Na2B2O4(OH)4·6H2O (P-1): theory against experiment

Volume: calculated: PBE+D3(BJ) 8.349 Å³/atom; r2SCAN+rVV10 8.17 Å³/atom; MACE-MPA-0+D3(BJ) (machine-learned potential) 8.653 Å³/atom | measured: 8.69 Å³/atom (diffraction)